Computed values

AlAs4Ga3 in I-42m, No. 121; GFN1-xTB (tight binding); volume per atom: 23 Å³/atom
As2GaIn2Sb in I-4m2, No. 119; PET-OMat-S (machine-learned potential); volume per atom: 30 Å³/atom
rock-salt BaS in Fm-3m, No. 225; r²SCAN+D3(BJ); volume per atom: 33 Å³/atom [measured: volume 32.58 Å³/atom (diffraction)]
rutile IrO2, +2.4% biaxial strain in the (001) plane; DFT (r2SCAN); volume per atom: 11 Å³/atom [measured: unstrained IrO2 (P42/mnm): volume 10.68 Å³/atom (diffraction)]
wurtzite InN in P63mc, No. 186; PET-OMAD-S (machine-learned potential); volume per atom: 16 Å³/atom [measured: volume 15.39 Å³/atom (diffraction)]
AlBN2 in Pm, No. 6; DFT (LDA); volume per atom: 9 Å³/atom
B3 BeTe, +0.8% biaxial strain in the (001) plane; DFT-PBEsol; volume per atom: 22 Å³/atom
SSeZn2 in P-4m2, No. 115, +4.5% biaxial strain in the (001) plane; r²SCAN+D3(BJ); volume per atom: 21 Å³/atom
Te2TlY in R-3m, No. 166; WC; volume per atom: 33 Å³/atom
D022 Al3Ta, at 9 GPa; DFT-PBEsol; volume per atom: 15 Å³/atom [measured: Al3Ta (I4/mmm) at ambient pressure: volume 15.75 Å³/atom (293 K, diffraction)]
CdS in P63mc, No. 186; Stillinger-Weber (force field); volume per atom: 25 Å³/atom [measured: CdS (F-43m): volume 24.81 Å³/atom (diffraction)]
luzonite-type Ga3InP4 in P-43m, No. 215; DFT (LDA); volume per atom: 21 Å³/atom
Al4Sr in I4/mmm, No. 139; r²SCAN+D3(BJ); volume per atom: 22 Å³/atom
antifluorite Li2Se in Fm-3m, at 6 GPa; DFT-PBEsol; volume per atom: 16 Å³/atom [measured: Li2Se (Fm-3m) at ambient pressure: volume 18.05 Å³/atom (diffraction)]
CNNb2 in P3m1, No. 156; optB88-vdW; volume per atom: 14 Å³/atom
Pt2Si in I4/mmm, at 5 GPa; DFT (LDA); volume per atom: 15 Å³/atom [measured: Pt2Si (I4/mmm) at ambient pressure: volume 15.49 Å³/atom (diffraction)]
cubic Na2S; DFT-PBEsol; volume per atom: 23 Å³/atom [measured: volume 23.39 Å³/atom (diffraction)]
Si3Sn in P-4m2, No. 115, -1.6% uniaxial strain along [100]; PW91; volume per atom: 24 Å³/atom
B2NP in P3m1, No. 156, -1.5% biaxial strain in the (0001) plane; DFT-PBEsol; volume per atom: 8 Å³/atom
NaTl-type GaLi; PBE+D3(BJ); volume per atom: 14 Å³/atom [measured: volume 14.54 Å³/atom (diffraction)]
CHf2N2V in P3m1, No. 156; PET-OMat-S (machine-learned potential); volume per atom: 11 Å³/atom
Hf3N4Zr in P-6m2, No. 187; DFT (r2SCAN); volume per atom: 12 Å³/atom
GaAl2P2As in Cm; PET-OMat-S (machine-learned potential); volume per atom: 22 Å³/atom
nickeline (AsNi) in P63/mmc, No. 194; PET-OMat-S (machine-learned potential); volume per atom: 14 Å³/atom [measured: volume 14.07 Å³/atom (diffraction)]
Co2RhTa in P4/mmm, No. 123; DFT-PBEsol; volume per atom: 12 Å³/atom
CHf2O in R3m, No. 160; DFT (r2SCAN); volume per atom: 15 Å³/atom
antifluorite K2Te, +2% biaxial strain in the (001) plane; DFT-PBE; volume per atom: 48 Å³/atom [measured: unstrained K2Te (Fm-3m): volume 45.15 Å³/atom (diffraction)]
NbMoHfC in P-6m2; SevenNet-0 (machine-learned potential); volume per atom: 16 Å³/atom
tetragonal GeO2; DFT-PBEsol; volume per atom: 9 Å³/atom [measured: volume 9.26 Å³/atom (diffraction)]
C54-Si2Ti, +0.75% uniaxial strain along [010]; PET-OMat-S (machine-learned potential); volume per atom: 14 Å³/atom [measured: unstrained Si2Ti (Fddd): volume 14.14 Å³/atom (diffraction)]
AlCu in R-3m, No. 166; DFT-PBEsol; volume per atom: 13 Å³/atom [measured: AlCu (C2/m): volume 14.03 Å³/atom (diffraction)]
bromargyrite (AgBr); DFT-PBEsol; volume per atom: 23 Å³/atom [measured: volume 24.07 Å³/atom (diffraction)]